First-principles data

Experiment gives unstrained PbSnO3 (Fd-3m) a volume of 15.39 Å³/atom (diffraction). With PBE, we obtain for PbSnO$_3$ (lead metastannate) (No. 38) ((010) biaxial strain, ε = +0.75%) a volume of 14.4 Å³ per atom.
Calculations on CoFeNiPt (No. 47) ((001) biaxial strain, ε = +1.5%) with SevenNet-l3i5 (machine-learned potential) yield a volume of 12.4 Å³ per atom.
Calculations on AuCoCuIn (No. 216) ((110) biaxial strain, ε = -3.6%) with LDA yield a volume of 13.4 Å³ per atom.
Calculations on CaO$_6$SrTi$_2$ (No. 25) (+0.75% strain applied along the [100] axis) with PBE yield a volume of 12.3 Å³ per atom.
With MACE-MPA-0 (machine-learned potential), we obtain for CrS$_4$Ta (No. 65) (+1.5% strain applied along the [010] axis) a volume of 19.4 Å³ per atom.
As measured, FeTi (Pm-3m) has a volume of 13.18 Å³/atom (diffraction). Calculations on CsCl-type FeTi with PET-OMat-S (machine-learned potential) yield a volume of 12.9 Å³ per atom.
With PBEsol, we obtain for AgIn (No. 10) a volume of 19.8 Å³ per atom.
With PBE, we obtain for Ti4NbN5 (C2/m) (+0.75% biaxial strain in the (100) plane) a volume of 9.9 Å³ per atom.
Measurements on unstrained SiC (R3m) find a volume of 10.35 Å³/atom (diffraction). With PBE, we obtain for rock-salt SiC (Fm-3m) (+2% biaxial strain in the (001) plane) a volume of 8.5 Å³ per atom.
Calculations on GeS$_2$Sn (No. 160) with rev-vdW-DF2 yield a volume of 23.2 Å³ per atom.
With PBE, we obtain for N$_4$Nb$_3$Ta (No. 187) (-0.8% strain applied along the [11-20] axis) a volume of 10.7 Å³ per atom.
With PBE+D3(BJ), we obtain for Ga$_6$In$_2$Se$_5$Te$_3$ (No. 156) a volume of 27.7 Å³ per atom.